## α′-InAg3 in Pm-3m, +2.4% uniaxial strain along [111]
PET-OMat-S (machine-learned potential) results
volume: 19.2 Å³/atom
experimental value: unstrained InAg3 (Pm-3m): volume 17.79 Å³/atom (diffraction)

## monoclinic C10H10Br2N2Pd in C2/m
r²SCAN+rVV10 results
volume: 11.7 Å³/atom

## HfOI2 in R3m, at 0.5 GPa
r²SCAN+D3(BJ) results
volume: 23.5 Å³/atom

## tetragonal Mo-Ni compound Mo2Ni in I4/mcm
DFT-PBEsol results
volume: 13.7 Å³/atom

## tetragonal V-Rh compound VRh8 in I4/mmm
hybrid DFT (HSE06) results
volume: 13.4 Å³/atom

## AgP3O8 in C2/m
hybrid DFT (HSE06) results
volume: 12.6 Å³/atom

## monoclinic CdK2GeSe3S in P2
PET-OMat-S (machine-learned potential) results
volume: 28.3 Å³/atom

## Mg3Pt4Ga in P4/mmm
rMS-RPBEl results
volume: 15.4 Å³/atom

## Pt2Ge2TeSe in P21
PET-OMat-S (machine-learned potential) results
volume: 20.2 Å³/atom

## tetragonal Ag-In compound AgIn in P4mm, started as P4mm
DFT (r2SCAN) results
volume: 20.8 Å³/atom

## orthorhombic AgNa4Cl5 (silver sodium chloride) in Immm
DFT (r2SCAN) results
volume: 21.9 Å³/atom

## monoclinic Zr2CoGe2 (zirconium cobalt germanide) in C2/m, at 20 GPa
MACE-MPA-0 (machine-learned potential) results
volume: 15.3 Å³/atom